DFT results

PET-MAD-S 1.6 (machine-learned potential) run on AlGaSb2 in Cm, #8 finished: volume = 29 Å³ per atom
GGA-PBEsol run on iron digermanide in Fmmm, #69, +1.5% shear, axes [100] and [001] (remark: doubtful) finished: energy relative to the unstrained cell = 0.711 meV/atom
GGA-PBE run on rock-salt zirconium nitride, [001] axis strained uniaxially by -2.4% finished: lowest optical phonon at the zone centre (negative if imaginary) = 466.0 cm⁻¹
r2SCAN+D3(BJ) run on Al3As2Sb in I-4m2, #119 finished: calculated band gap = 1.5 eV
GGA-PBEsol run on Cl4CoLi2 in Cmmm, #65 finished: lattice constant a = 7.176 Å, lattice constant b = 10.17 Å, lattice constant c = 3.474 Å, density = 2.812 g/cm³, mean distance to the nearest neighbour = 2.432 Å [experimental value: a = 7.139, b = 10.19, c = 3.594 Å (low temperature orthorhombic, 3.5 K, neutron powder diffraction, on the paper's own axes)]
GFN1-xTB (tight binding) run on AlB3N4 in P-43m, #215, [111] axis strained uniaxially by +1.5% finished: volume = 7 Å³ per atom
PET-MAD-S 1.6 (machine-learned potential) run on GeSiN2O in Cm, +1% uniaxial strain along [100] finished: energy relative to the unstrained cell = 0.701 meV/atom, uniaxial stress, positive in tension = 1.792 GPa
PET-OMAD-S (machine-learned potential) run on Pd5Hg in P3m1 finished: formation energy = 0.0 eV per atom